{"compound": "Mo5B2Si", "space_group": "I4/mcm", "system": "at 10 gigapascals", "experimental value": "Mo5B2Si (I4/mcm) at ambient pressure: volume 12.47 Å³/atom (diffraction)", "method": "GGA-PBEsol", "V/N [A^3/atom]": 12}
{"compound": "ordered Ta0.25Nb0.75P", "space_group": "Pmm2", "method": "GGA-PBE", "V/N [A^3/atom]": 16}
{"compound": "InGaAsP", "space_group": "Cm", "system": "-1% biaxial strain in the (010) plane", "method": "GGA-PBEsol", "V/N [A^3/atom]": 24}
{"compound": "SrPbAsBr", "space_group": "Pmm2", "method": "PET-MAD-S 1.6+D3(BJ) (machine-learned potential)", "V/N [A^3/atom]": 43}
{"compound": "rutile-type ZrO2", "space_group": "P42/mnm", "experimental value": "ZrO2 (P21/c): volume 11.74 Å³/atom (diffraction)", "method": "GGA-PBE", "V/N [A^3/atom]": 13}
{"compound": "L12 Pd3Fe", "space_group": "Pm-3m", "method": "r²SCAN", "V/N [A^3/atom]": 15}
{"compound": "IrCo", "space_group": "R-3m", "system": "+2.4% uniaxial deformation along [11-20]", "method": "PET-OMat-S (machine-learned potential)", "V/N [A^3/atom]": 13}
{"compound": "SrZnOS", "space_group": "R3m", "system": "at 4 gigapascals", "method": "GGA-PBE", "V/N [A^3/atom]": 17}
{"compound": "Sn3GeSi2N8", "space_group": "Pm", "system": "at 6 gigapascals", "method": "LDA", "V/N [A^3/atom]": 13}
{"compound": "Sr3Cr2MnO9", "space_group": "P63/mmc", "method": "PBE+U", "V/N [A^3/atom]": 12}
{"compound": "ordered In0.75Ga0.25P", "space_group": "Amm2", "method": "GGA-PBEsol", "V/N [A^3/atom]": 24}
{"compound": "Ta6O13", "space_group": "C2/m", "system": "+0.8% biaxial strain parallel to (001)", "method": "GGA-PBEsol", "V/N [A^3/atom]": 13}
{"compound": "LiCo3Fe3Ge4", "space_group": "R3m", "system": "+1% biaxial strain parallel to (11-20)", "method": "PET-OMat-S (machine-learned potential)", "V/N [A^3/atom]": 13}
{"compound": "Cd2AsCl", "space_group": "P3m1", "method": "GGA-PBE", "V/N [A^3/atom]": 31}
{"compound": "Pb2LaNbO6", "space_group": "Pmm2", "system": "-1% uniaxial deformation along [001]", "method": "GGA-PBE", "V/N [A^3/atom]": 18}
{"compound": "LaLuF6", "space_group": "P2/m", "method": "optB88-vdW", "V/N [A^3/atom]": 16}
{"compound": "NbAs", "space_group": "I41md", "experimental value": "volume 17.39 Å³/atom (diffraction)", "method": "GGA-PBE", "V/N [A^3/atom]": 18}
{"compound": "Sn2GeTe3", "space_group": "P-3m1", "system": "+1.6% biaxial strain parallel to (10-10)", "method": "GGA-PBEsol", "V/N [A^3/atom]": 30}
{"compound": "Cr3NiPb4", "space_group": "P-3m1", "method": "SevenNet-l3i5 (machine-learned potential)", "V/N [A^3/atom]": 23}
{"compound": "L10 NiCu", "space_group": "P4/mmm", "method": "LDA", "V/N [A^3/atom]": 10}
{"compound": "MoRuN2", "space_group": "P3m1", "system": "at 5 gigapascals", "method": "PET-OMAD-S (machine-learned potential)", "V/N [A^3/atom]": 10}
{"compound": "Cu2PbGeS4", "space_group": "I-4", "method": "r²SCAN", "V/N [A^3/atom]": 22}
{"compound": "W2TeO9", "space_group": "P4/mmm", "method": "r²SCAN", "V/N [A^3/atom]": 14}
{"compound": "TaSnS3Se", "space_group": "P3m1", "method": "PBE+D3(BJ)", "V/N [A^3/atom]": 21}